Computed values

Within HSE03, a 2D slab of tungsten diselenide (WSe2) is found to have a calculated direct gap Eg,dir of 2.011 eV.
Within DFT (PBE), cotunnite (lead dichloride) (+2.4% biaxial strain parallel to (010)) is found to have a calculated direct gap Eg,dir of 3.777 eV. In the lab, PbCl2 (Pnma) shows a band gap of 4.86 eV (probably a direct gap, at an unstated temperature, from optical spectra, on microcrystals embedded in NaCl).
Within AM05, AlB2N3 in Cmc2_1, orthorhombic (pressurized to 8 GPa) is found to have a calculated direct gap Eg,dir of 4.571 eV.
A sheet of Sn2Ge2P2IBr (+1.5% biaxial strain in its plane) was studied in DFT (PBEsol), where its calculated direct gap Eg,dir equals 1.021 eV.
Sn3GeO4 in Cm (at 3 GPa) was studied in r2SCAN meta-GGA, where its calculated direct gap Eg,dir equals 1.928 eV.
α-quartz SiO2 in P3221 was studied in PBE0@PBE, where its calculated direct gap Eg,dir equals 8.615 eV. In experiments on SiO2 (P42/mnm), the optical gap is 8.75 eV (single crystal, 290 K, optical absorption threshold).
Within GLLB-SC, a 2D slab of SbNbC2 (uniaxially strained in-plane by +2.4%, normal to a shortest lattice vector) is found to have a calculated direct gap Eg,dir of 2.259 eV.
KBiHf2O6 in Amm2 (+1.6% biaxial strain in the (001) plane) was studied in DFT (PBE), where its calculated direct gap Eg,dir equals 3.719 eV.
Within HSE06@PBE, ZrRbCsCl6 in F-43m, cubic (+0.8% strain applied along the [110] axis) is found to have a calculated direct gap Eg,dir of 5.369 eV.
Within DFT-LDA, ZrSi5N8 in I-4, tetragonal (-0.75% biaxial strain parallel to (001)) is found to have a calculated direct gap Eg,dir of 3.343 eV.
Within DFT (PBE), AgCu3Br4 in P-43m, cubic is found to have a calculated direct gap Eg,dir of 0.392 eV.
Within PBE0, Ga5As4Sb in R3m, rhombohedral (+2.4% strain applied along the [0001] axis) is found to have a calculated direct gap Eg,dir of 0.916 eV.
GeSiO4 in Pmn2_1, orthorhombic was studied in HSE06@PBE, where its calculated direct gap Eg,dir equals 4.853 eV.
HgCd3S4 in P3m1, trigonal was studied in HSE06@PBE, where its calculated direct gap Eg,dir equals 1.462 eV.
Within WC, CaFCl in F-43m, cubic is found to have a calculated direct gap Eg,dir of 6.191 eV.
AlInN2 in R-3m, rhombohedral was studied in DFT (PBEsol), where its calculated direct gap Eg,dir equals 2.152 eV. In experiments on Al0.5In0.5N (alloy, wurtzite, P63mc), the optical gap is 2.56 eV (film, sputtered on sapphire, degenerate n-type 10^20-10^21 cm-3, Burstein-Moss shifted).
SnSi5 in P3m1, trigonal (+1.2% biaxial strain parallel to (0001)) was studied in HSE06 hybrid DFT, where its calculated direct gap Eg,dir equals 0.964 eV.
KBBF (Be2KBO3F2) (-2.25% biaxial strain parallel to (0001)) was studied in GW (G0W0@PBE), where its calculated direct gap Eg,dir equals 8.903 eV. As measured, unstrained Be2KBO3F2 (R32) has an optical gap of 9.7 eV (7 K, lowest).
Within DFT (PBE), Cd4S2SeTe in Cm, monoclinic (-1.5% strain applied along the [010] axis) is found to have a calculated direct gap Eg,dir of 0.558 eV.
A 2D slab of germanium monoselenide (GeSe) (strained +1.5% along both in-plane axes) was studied in DFT (PBEsol), where its calculated direct gap Eg,dir equals 1.220 eV.
Within HSE06 hybrid DFT, MnMgSeTe in Pm, monoclinic (+2% strain applied along the [001] axis) is found to have a calculated direct gap Eg,dir of 1.026 eV and a largest local magnetic moment (spin contribution) of 4.461 μB.
chromium disilicide (CrSi2) in P6_422, hexagonal (+2.4% strain applied along the [0001] axis) was studied in HSEsol, where its calculated direct gap Eg,dir equals 1.630 eV. As measured, unstrained CrSi2 (P6222) has a smallest direct gap of 0.67 eV (optical absorption).
Within GW (G0W0@PBE), Zn3CdS2Se2 in P3m1, trigonal is found to have a calculated direct gap Eg,dir of 1.515 eV.
indium disilicate (In2Si2O7) in C2/m, monoclinic ((100) in-plane biaxial strain of +2.25%, no out-of-plane cell relaxation) was studied in PBE+D3(BJ), where its calculated direct gap Eg,dir equals 2.189 eV.